With PET-OMAD-S (machine-learned potential), we obtain for A15 PtNb3 a volume of 17 Å³ per atom. As measured, PtNb3 (Pm-3n) has a volume of 17.16 Å³/atom (diffraction).
Calculations on rutile (TiO2) ((001) in-plane biaxial strain of -1.5%) with DFT-PBE (remark: without LO-TO splitting) yield a highest optical phonon frequency at Γ of 796 1/cm. Experiment gives unstrained TiO2 (rutile, P42/mnm) a highest zone-centre phonon of 826 cm⁻¹ (B2g, highest Raman-active mode).